First-principles data

With PBEsol+D3, we obtain for Ga₂AlAs₃ (gallium aluminum arsenide) in I4̄m2 a calculated lowest direct band-gap energy E_dir of 0.920 eV.
With GGA-PBEsol, we obtain for cubic barium zirconium oxide in Pm3̄m (+2.4% biaxial strain parallel to (110)) a calculated lowest direct band-gap energy E_dir of 3.007 eV. Experimentally, unstrained BaZrO3 (cubic perovskite, Pm-3m) has a smallest direct gap of 5.3 eV (Γ-Γ).
With RPBE, we obtain for MgSeO in R3 a calculated lowest direct band-gap energy E_dir of 1.613 eV.
Calculations on half-Heusler TiPtGe in F-43m (+2.4% uniaxial strain along [001], other dimensions held) with GW (G₀W₀@PBE) yield a calculated lowest direct band-gap energy E_dir of 2.001 eV.
With HSE06@PBE, we obtain for GaAlO₃ (gallium aluminum oxide) in R32 (under uniaxial strain of +2.4% in the [0001] direction) a calculated lowest direct band-gap energy E_dir of 5.378 eV. When GaAlO3 (alloy, R-3c) is measured, the band gap is 6.45 eV (film, XPS energy-loss onset).
Calculations on tetragonal lead titanium oxide in P4mm (-1% biaxial strain parallel to (110)) with PBE0 yield a calculated lowest direct band-gap energy E_dir of 4.593 eV.
Calculations on alpha-caesium lead bromide with PBEsol+D3(BJ) yield a calculated lowest direct band-gap energy E_dir of 1.326 eV.
With vdW-DF-cx, we obtain for ScB2N3 in Fmm2 a calculated lowest direct band-gap energy E_dir of 2.077 eV.
With r2SCAN+rVV10, we obtain for PbSiC₂ in P4̄m2 a calculated lowest direct band-gap energy E_dir of 1.173 eV.
With GGA-PBEsol, we obtain for CaPdF₆ (calcium palladium fluoride) in R3̄ ((0001) biaxial strain, ε∥ = -3%, ε⊥ = 0) a calculated lowest direct band-gap energy E_dir of 2.159 eV.
With HSE, we obtain for akimotoite (MgSiO3) in R-3 (-3% biaxial strain in the (0001) plane) a calculated lowest direct band-gap energy E_dir of 8.219 eV. In experiments on unstrained MgSiO3 (enstatite, Pbca), the band gap is 8.8 eV (300 K, normal-incidence specular reflectance).
Calculations on rock-salt lithium chloride (P = 1.5 GPa) with GLLB-SC yield a calculated lowest direct band-gap energy E_dir of 10.75 eV. In experiments on LiCl (Fm-3m) at ambient pressure, the band gap is 9.5 eV (approximate, exciton absorption not clearly separated, optical absorption).
With B3LYP, we obtain for cubic strontium titanium oxide a calculated lowest direct band-gap energy E_dir of 3.914 eV. In the lab, SrTiO3 (Pm-3m) shows a smallest direct gap of 3.75 eV (cubic perovskite, Γ-Γ).
Calculations on ordered Ge₀.₅Si₀.₅O₂ in P2₁ (fixed SnSiO₄ cell) with HSE06@PBE yield a calculated lowest direct band-gap energy E_dir of 6.129 eV.
With HSEsol, we obtain for Sn₂WSiO₈ in R3m (P = 0.5 GPa) a calculated lowest direct band-gap energy E_dir of 3.417 eV.
Calculations on ordered SrZr₀.₅Ti₀.₅O₃ in P4/mmm (fixed Ca₂ZrTiO₆ cell) with GGA-PBEsol yield a calculated lowest direct band-gap energy E_dir of 2.090 eV.